ordered Hf$_{1.5}$Zr$_{1.5}$N$_{2}$ (space group Cm, No. 8) by PET-OMat-S (machine-learned potential) -> volume 14.3 Å³/atom
Eu$_{2}$GeS$_{4}$ (space group P2$_{1}$, No. 4) by PBE+U -> largest spin moment on one atom 6.740 μB
Hf$_{4}$Zr$_{3}$C$_{3}$N$_{4}$ (space group I4mm, No. 107) by GGA-PBE -> lattice constant a 3.261 Å, lattice constant c 32.32 Å, density 10.43 g/cm³, mean distance to the nearest neighbour 2.288 Å, shortest distance from C to its first shell of neighbours 2.264 Å, longest distance from C to its first shell of neighbours 2.320 Å
RbNiNb$_{2}$O$_{7}$ (space group Pmc2$_{1}$, No. 26) by PBE+U -> magnetic moment 0.27 μB/atom
TaWCo$_{3}$Cu (space group R3m, No. 160), +0.5% biaxial strain in the (0001) plane by DFT-LDA -> volume 11.9 Å³/atom
AgAlSSe (space group R3m, No. 160), +3% biaxial strain in the (0001) plane, other dimensions held by PET-OMAD-S+D3(BJ) (machine-learned potential) (remark: without LO-TO splitting) -> highest zone-center phonon 504 cm-1
gallium(III) nitride (GaN), +3.6% biaxial strain in the (0001) plane by GGA-PBE -> energy relative to the unstrained cell 34.57 meV/atom, mean in-plane stress, positive in tension 12.33 GPa
ordered Ge$_{0.25}$Si$_{0.75}$O$_{2}$ (space group C2, No. 5), +1% biaxial strain in the (001) plane by HSE06@PBE -> theoretical smallest direct gap 6.799 eV
Cu$_{6}$InSn (space group P4/mmm, No. 123) by GGA-PBE -> density 8.779 g/cm³, mean distance to the nearest neighbour 2.729 Å, lattice constant a 3.902 Å, lattice constant c 7.639 Å, mean distance from the Cu site to its 12 nearest neighbours 2.740 Å
iron monosilicide (FeSi) (space group Pm-3m, No. 221) by AM05 (remark: doubtful) -> density of states within about 0.2 eV of the Fermi level 0.225 states/eV per atom
CdGeBr$_{6}$ (space group R3, No. 146) by PBE0@PBE -> theoretical smallest direct gap 3.129 eV
Li$_{2}$Co$_{3}$F$_{8}$ (space group R-3m, No. 166) by GGA-PBEsol -> largest spin moment on one atom 2.615 μB
antifluorite Na2S (space group Fm-3m), +1% biaxial strain in the (001) plane, other dimensions held by GGA-PBE (remark: without LO-TO splitting) -> highest zone-center phonon 192 cm-1
Pt$_{2}$Ge (space group Pnma, No. 62) by GGA-PBE -> density of states within about 0.4 eV of the Fermi level 0.253 states/eV per atom
ordered LiTa$_{0.5}$Nb$_{0.5}$O$_{3}$ (space group R3, No. 146) by revPBE -> formation energy -2.49 eV/atom
hafnium disilicide (HfSi$_{2}$) (space group Fddd, No. 70) by r²SCAN -> density of states within about 0.2 eV of the Fermi level 0.279 states/eV per atom
ordered Ta$_{0.6}$Nb$_{0.4}$C (space group C2/m, No. 12), +1% uniaxial strain along [010] by r²SCAN -> lattice constant a 10.47 Å, lattice constant b 3.192 Å, lattice constant c 7.729 Å, density 11.64 g/cm³, mean distance to the nearest neighbour 2.223 Å, shortest distance from C to its first shell of neighbours 2.211 Å
platinum(IV) selenide (PtSe$_{2}$), isolated sheet, -0.5% uniaxial strain in its plane, at right angles to a shortest lattice vector by GGA-PBEsol -> theoretical band gap 1.32 eV
ordered Cd$_{0.5}$Hg$_{0.5}$S$_{0.5}$Se$_{0.5}$ (space group R3m, No. 160), at 4 GPa by GGA-PBEsol (remark: without LO-TO splitting) -> highest zone-center phonon 274 cm-1
BaIn$_{2}$ (space group P4/nmm, No. 129) by GGA-PBEsol (remark: doubtful) -> shear modulus (Hill average) 18.13 GPa, Young's modulus (Hill average) 44.64 GPa, elastic constant C11 51.43 GPa, elastic constant C12 8.73 GPa, elastic constant C13 19.11 GPa, elastic constant C33 54.49 GPa
Lu$_{3}$Mn$_{3}$Ga$_{2}$Si (space group P-6, No. 174) by GGA-PBEsol -> lattice constant a 6.673 Å, lattice constant c 4.018 Å, density 9.186 g/cm³, mean distance to the nearest neighbour 2.647 Å, shortest distance from Lu to its first shell of neighbours 2.816 Å, longest distance from Lu to its first shell of neighbours 3.484 Å
ordered In$_{0.5}$GaAl$_{0.5}$O$_{3}$ (space group Cm, No. 8), +3% uniaxial strain along [010], other dimensions held by HSE06@PBE -> theoretical band gap 3.83 eV
titanium mononitride (TiN), +1.8% shear strain between [110] and [001] by MEAM (force field) (remark: without LO-TO splitting) -> highest zone-center phonon 477 cm-1
Pt$_{3}$Se$_{4}$Te$_{2}$ (space group P-3m1, No. 164), +1.5% biaxial strain in the (0001) plane by PBE+D3(BJ) -> energy relative to the unstrained cell 5.135 meV/atom, mean in-plane stress, positive in tension 2.566 GPa
gadolinium hexaboride (GdB$_{6}$) (space group Pm-3m, No. 221), at 2.5 GPa by GGA-PBEsol -> lattice constant a 4.070 Å, density 5.471 g/cm³, mean distance to the nearest neighbour 1.814 Å, mean distance from the Gd site to its 24 nearest neighbours 2.989 Å [experiment: GdB6 (D2_1 (CaB6 type), Pm-3m) at ambient pressure: a = 4.12 Å; GdB6 (Pm-3m) at ambient pressure: density 5.28 g/cm³]
LiPSe$_{2}$ (space group C2/m, No. 12) by WC -> bulk modulus 27 GPa
GaAsP$_{2}$Se$_{6}$ (space group P2$_{1}$, No. 4) by GGA-PBE -> electron effective mass 0.66 m_e
RuCoAl$_{2}$ (space group Fm-3m, No. 225) by DFT-LDA -> volume 12.0 Å³/atom
rutile SnO2 (space group P42/mnm), -1% uniaxial strain along [001] by GGA-PBEsol -> theoretical smallest direct gap 0.946 eV [experiment: SnO2 (P42/mnm): band gap 3.5 eV (n-type electrode)]
Pd2Si (space group Fm-3m) by GGA-PBEsol -> volume 15.1 Å³/atom [experiment: Pd2Si (P-62m): volume 13.94 Å³/atom (diffraction)]
NaAgB$_{2}$H$_{8}$ (space group P3m1, No. 156) by r2SCANh -> theoretical band gap 4.58 eV
HAsTe$_{3}$ (space group R-3, No. 148), at 0.5 GPa by r2SCAN+D4 -> theoretical band gap 0.00 eV